When CuBiSbCl (space group P3m1) is calculated with LDA (VWN), the calculated bandgap is 0.39 eV.
When SnGe2O6 (space group C2/c) ((001) biaxial strain, ε = +1%) is calculated with DFT (r2SCAN) (remark: without LO-TO splitting), the highest optical phonon frequency at Γ is 985 cm⁻¹.
When L21 MnAu2Al is calculated with DFT-PBEsol, the min. optical phonon freq. at Γ (imag. as negative) is 85.92 cm⁻¹.
When TaRu (space group R-3m) is calculated with DFT-PBEsol, the V/N is 15.7 Å^3/atom. When TaRu (P4/mmm) is measured, the volume is 15.96 Å³/atom (diffraction).